{"formula": "Ge", "sg": "P4_2/mnm, no. 136", "xc": "HSE", "computed direct gap Eg,dir [eV]": 1.588}
{"formula": "ordered Mg0.8Zn0.2O", "sg": "Immm, no. 71", "case": "at 8 GPa", "xc": "r²SCAN", "computed direct gap Eg,dir [eV]": 4.733}
{"formula": "ordered Ga0.75Al0.25P0.5Sb0.5", "sg": "Cmm2, no. 35", "case": "on the lattice of Ga3AlP2As2", "xc": "HSE", "computed direct gap Eg,dir [eV]": 0.978}
{"formula": "ZnSr2BaSi2O8", "sg": "P-3m1, no. 164", "case": "-1.5% biaxial strain in the (11-20) plane", "xc": "DD-r2SCANH", "computed direct gap Eg,dir [eV]": 8.351}
{"formula": "RhLiKRbH6", "sg": "P3m1, no. 156", "xc": "TASK", "computed direct gap Eg,dir [eV]": 4.390}
{"formula": "ordered MgS0.5Te0.5", "sg": "I-42d, no. 122", "case": "at 1 GPa", "xc": "r²SCAN", "computed direct gap Eg,dir [eV]": 3.215}
{"formula": "CdBe4Te5", "sg": "I-4m2, no. 119", "case": "+0.8% uniaxial strain along [001]", "xc": "HISS", "computed direct gap Eg,dir [eV]": 2.765, "E(ε) − E(0) [meV/atom]": 0.360, "applied uniaxial stress (σ > 0 for tension) [GPa]": 0.596}
{"formula": "NbFr2OF5", "sg": "I4mm, no. 107", "case": "-4.5% uniaxial strain along [100], other dimensions held", "xc": "DD-r2SCANH", "computed direct gap Eg,dir [eV]": 9.000}
{"formula": "Ga5InBP7", "sg": "R3m, no. 160", "xc": "HSE12s", "computed direct gap Eg,dir [eV]": 0.699, "reciprocal of the direction-averaged inverse hole effective mass [m0]": 0.346}
{"formula": "w-BN", "sg": "P6_3mc, no. 186", "case": "+2.4% uniaxial strain along [11-20], other dimensions held", "xc": "GFN1-xTB (tight binding)", "computed direct gap Eg,dir [eV]": 9.210, "expt.": "BN (hexagonal layered, P63/mmc): smallest direct gap = 6.36 eV (film, 300 K, photocurrent excitation spectroscopy)"}
{"formula": "ordered Mg0.5Zn0.5Se", "sg": "R3m, no. 160", "xc": "WC", "computed direct gap Eg,dir [eV]": 1.502}
{"formula": "Ga2PBi", "sg": "I-42d, no. 122", "xc": "HSE12s+SOC", "computed direct gap Eg,dir [eV]": 0.236}
{"formula": "BaAsH", "sg": "R3m, no. 160", "xc": "HSE", "computed direct gap Eg,dir [eV]": 1.897}
{"formula": "Hf2Sc2O5Se2", "sg": "I4/mmm, no. 139", "xc": "HSE", "computed direct gap Eg,dir [eV]": 2.314}
{"formula": "ordered Ba0.5Sr0.5SbO2Cl", "sg": "Amm2, no. 38", "xc": "evGW0@r2SCAN", "computed direct gap Eg,dir [eV]": 4.918}
{"formula": "GaAgGeSe4", "sg": "I-4, no. 82", "case": "+1.2% uniaxial strain along [100]", "xc": "GW (G₀W₀@HSE06)", "computed direct gap Eg,dir [eV]": 2.574, "expt.": "unstrained Ag0.5Ga0.5Ge0.5Se2 (alloy, I-42d): band gap = 1.86 eV"}
{"formula": "2H-MoTe2", "xc": "LDA", "computed direct gap Eg,dir [eV]": 1.096, "expt.": "smallest direct gap = 1.06 eV (spectroscopic ellipsometry)"}
{"formula": "In4Cu2SbPTe4", "sg": "C222, no. 21", "xc": "N12-SX", "computed direct gap Eg,dir [eV]": 0.728}
{"formula": "La2S3", "sg": "C2/c, no. 15", "xc": "HISS+SOC", "computed direct gap Eg,dir [eV]": 3.389, "expt.": "La2S3 (γ, Th3P4-defect structure, I-43d): optical gap = 2.9 eV"}
{"formula": "ordered In0.75Al0.25P0.5As0.5", "sg": "Amm2, no. 38", "case": "+0.5% uniaxial strain along [001]", "xc": "HSE", "computed direct gap Eg,dir [eV]": 1.270, "E(ε) − E(0) [meV/atom]": 0.129, "applied uniaxial stress (σ > 0 for tension) [GPa]": 0.323}
{"formula": "Al5C3N", "sg": "P63mc", "case": "+3% biaxial strain in the (10-10) plane, other dimensions held", "xc": "AM05", "computed direct gap Eg,dir [eV]": 1.485}
{"formula": "CsLaSSe", "sg": "R3m", "xc": "HSE", "computed direct gap Eg,dir [eV]": 3.416, "reciprocal of the direction-averaged inverse hole effective mass [m0]": 0.711}
{"formula": "ScAs3Te6", "sg": "R3m, no. 160", "xc": "HSE06+D3(BJ)", "computed direct gap Eg,dir [eV]": 0.665, "reciprocal of the direction-averaged inverse hole effective mass [m0]": 0.235, "G_VRH [GPa]": 34.64, "Young's modulus (Voigt–Reuss–Hill average) [GPa]": 84.62, "C11 [GPa]": 106.3, "C12 [GPa]": 25.22}
{"formula": "chalcopyrite CdSiAs2", "sg": "I-42d, no. 122", "case": "-1% biaxial strain in the (100) plane", "xc": "HISS", "computed direct gap Eg,dir [eV]": 1.933, "E(ε) − E(0) [meV/atom]": 1.684, "mean in-plane normal stress in the tension-positive convention [GPa]": -1.159, "expt.": "unstrained CdSiAs2 (chalcopyrite, I-42d): band gap = 1.51 eV"}
{"formula": "InGaS2", "sg": "R3m", "xc": "HSE06+D3(BJ)", "computed direct gap Eg,dir [eV]": 1.979, "reciprocal of the direction-averaged inverse hole effective mass [m0]": 0.431, "G_VRH [GPa]": 22.67, "Young's modulus (Voigt–Reuss–Hill average) [GPa]": 56.73, "C11 [GPa]": 103.5, "C12 [GPa]": 30.96}
{"formula": "ScInN2", "sg": "P4/nmm", "xc": "rSCAN", "computed direct gap Eg,dir [eV]": 1.020}
{"formula": "ordered Ba0.5Sr0.5SeO3", "sg": "R-3, no. 148", "xc": "rev-vdW-DF2", "computed direct gap Eg,dir [eV]": 4.493}
{"formula": "La2O2Se", "sg": "I4/mmm, no. 139", "xc": "DD-RSH-CAM", "computed direct gap Eg,dir [eV]": 3.954}
{"formula": "Cs3Rb2CuSb2", "sg": "R-3m", "case": "+1.5% shear strain between [0001] and [11-20]", "xc": "HISS", "computed direct gap Eg,dir [eV]": 2.101}
{"formula": "KLi2AsS4", "sg": "I-42m", "xc": "optB86b-vdW", "computed direct gap Eg,dir [eV]": 1.843}
{"formula": "PbZnAg2Se4", "sg": "I-4, no. 82", "xc": "HISS+SOC", "computed direct gap Eg,dir [eV]": 0.456}
{"formula": "ordered Ti0.25Hf0.75S0.25Se1.75", "sg": "P3m1, no. 156", "xc": "HSE06+D3(BJ)", "computed direct gap Eg,dir [eV]": 0.787}